Computed values

- AuSi₂P₃ [Imm2]: optPBE-vdW (remark: doubtful: it includes the strain energy of another functional's geometry) ΔEf -0.11 eV/atom
- fluorite-type PtAl₂: PBEsol ΔEf -0.87 eV/atom [observed: formation enthalpy = -252 kJ/mol (quoted from the de Boer and Pretorius compilations)]
- AgCuGa₂Se₂Te₂ [C2]: r²SCAN ΔEf -0.42 eV/atom
- ScHfN₂ [P6₃/mmc]: OFR2 ΔEf -2.08 eV/atom
- CsBrF₂ [P6₃/mmc]: PBEsol ΔEf -1.85 eV/atom
- MoIr₄Al₅ [P4/mmm]: MACE-MPA-0 (machine-learned potential) ΔEf -0.78 eV/atom
- Sn₂Ge₃Si₃ [Cmm2]: PBEsol ΔEf 0.09 eV/atom
- KRb₃Pt₂H₄ [P4̄m2]: r²SCAN ΔEf -0.38 eV/atom
- CaNiCuSi [P63mc]: revTPSS (remark: doubtful: it includes the strain energy of another functional's geometry) ΔEf -0.41 eV/atom
- ScZr2Ge6 [P6/mmm]: LAK (remark: doubtful: it includes the strain energy of another functional's geometry) ΔEf -0.04 eV/atom
- Ti₂Bi₅S₁₂ [C2/m]: HSE06 ΔEf -0.59 eV/atom
- SnPbSeTe [Pmm2]: MS1 ΔEf -0.34 eV/atom
- Ba₂Al₃GaTe₈ [P4̄2m]: PET-OMAD-S (machine-learned potential) ΔEf -0.83 eV/atom
- Sc₂AuAg₃ [P4mm]: PBEsol ΔEf -0.48 eV/atom
- Ba₂Mg₂Te₃Se [Pm]: SevenNet-l3i5 (machine-learned potential) ΔEf -1.32 eV/atom
- PtPd2Cu [Cmmm]: MS2 ΔEf -0.10 eV/atom
- NaAuSe [F-43m]: PET-OMAD-S+D3(BJ) (machine-learned potential) ΔEf -0.36 eV/atom
- NiSn₂ [Fm3̄m]: r2SCAN-L ΔEf -0.12 eV/atom
- GeS2 [P21]: PBEsol ΔEf -0.25 eV/atom [observed: GeS2 (P21/c): formation enthalpy = -125 kJ/mol (at 298 K, by fluorine bomb calorimetry)]
- Ti₃C₂Si MAX phase: WC ΔEf -0.93 eV/atom
- MoSn₂S₆ [R3̄]: rVV10 ΔEf -0.54 eV/atom
- Cs₂AlVTe₄ [C2]: optPBE-vdW ΔEf -0.76 eV/atom
- Rb₂AsF₅ [I4mm]: r²SCAN ΔEf -2.66 eV/atom
- CsAlC₂O₆ [R3̄]: PBEsol ΔEf -2.01 eV/atom
- TaZrMo2P4 [Pmm2]: PET-OMAD-S (machine-learned potential) ΔEf -0.96 eV/atom
- CdAu2Sn [Fm-3m]: WC ΔEf -0.10 eV/atom
- PtGeSe₂Te₂ [P1̄]: r2SCAN-L (remark: doubtful: it includes the strain energy of another functional's geometry) ΔEf -0.21 eV/atom
- MnCo₂S₄ [P1̄]: OFR2 (remark: not the ground state; doubtful: it includes the strain energy of another functional's geometry) ΔEf -0.61 eV/atom
- In2ICl [C2/m]: PBEsol ΔEf -0.62 eV/atom
- NaLiSn₂Br₆ [R3]: r²SCAN ΔEf -1.30 eV/atom
- TaVMoRu [P4mm]: mBEEF ΔEf -0.33 eV/atom
- AuPd [I4₁/amd]: MACE-MPA-0 (machine-learned potential) ΔEf -0.09 eV/atom